formula & symmetry & system & theory & remark & result & experimental value \\
\hline
CsHgBr$_3$ & Pm$\bar{3}$m, #221 & ε_[111] = -1%, uniaxial & PET-MAD-S 1.6 (machine-learned potential) & - & V/N 35 Å^3/atom & unstrained CsHgBr3 (Pm-3m): volume = 38.42 Å³/atom (diffraction) \\
LaEuP$_2$O$_8$ & I$\bar{4}$m2, #119 & -1% isotropic strain within the (110) plane & PBEsol & - & near-Fermi-level density of states (DOS, window half-width ≈ 0.4 eV) 0.707 states/eV per atom; spin polarization near E$_F$ 94.71 %; largest on-site spin moment 6.017 μB; energy difference ΔE with respect to the unstrained lattice 1.348 meV/atom; avg. in-plane stress (+ = tension) -1.530 GPa & - \\
ordered PtMoSe$_{2.5}$Te$_{1.5}$ & P3m1, #156 & - & PBE+D3(BJ) & - & ρ 8.768 g/cm³; mean nearest-neighbor separation 2.592 angstrom; a 3.412 angstrom; c 25.55 angstrom; ⟨d⟩ from the Pt site to its 6 NNs 2.640 angstrom & - \\
ordered Ge$_{0.5}$Si$_{2.5}$N$_4$ & R$\bar{3}$m, #166 & - & HSE06@PBE & - & calculated energy gap 3.6 eV & - \\
ZnHfP$_2$ & R3m, #160 & under an applied pressure of 4 GPa & HSE06@PBE & - & calculated energy gap 1.2 eV & - \\
defect chalcopyrite cadmium gallium selenide & I$\bar{4}$, #82 & biaxially strained by -1.5% in the (001) plane, cell otherwise fixed & HSE06@PBE & - & calculated smallest direct gap 2.143 eV & unstrained CdGa2Se4 (thiogallate, I-4): smallest direct gap = 2.32 eV (300 K, allowed transition, optical) \\
LaGdV2O6 & P4/mmm & - & PBE & not the ground state; doubtful & net magnetic moment μ 0.9 μB/atom & - \\
ordered Zn$_{0.5}$Cd$_{0.5}$CuF$_4$ & Cmme, #67 & - & PBE & doubtful & conduction-band effective mass 3.11 m_e & - \\
MnIrGa$_2$ & P4/mmm, #123 & ε_[100] = +0.5%, uniaxial & PBEsol & - & c 6.457 angstrom; ρ 11.98 g/cm³; mean nearest-neighbor separation 2.595 angstrom; d$_{min}$(Ir–first shell) 2.607 angstrom; longest Ir–neighbour distance in the first coordination sphere 3.228 angstrom; strain averaged over the two transverse directions -0.164 % & - \\
NaCuH$_2$S$_2$ & Pccm, #49 & +1% isotropic strain within the (010) plane & PET-OMat-S+D3(BJ) (machine-learned potential) & doubtful: it relaxed to a cell whose proportions differ from the given one's by over 8% & V/N 15 Å^3/atom & - \\
MnZn$_2$S$_3$ & I$\bar{4}$m2, #119 & - & PBE & doubtful: it includes the strain energy of another functional's geometry & formation energy per atom -0.8 eV per atom & - \\
B$_4$N$_3$As & P$\bar{6}$m2, #187 & constrained to the B$_4$N$_3$P lattice & WC & - & conduction-band effective mass 0.10 m_e & - \\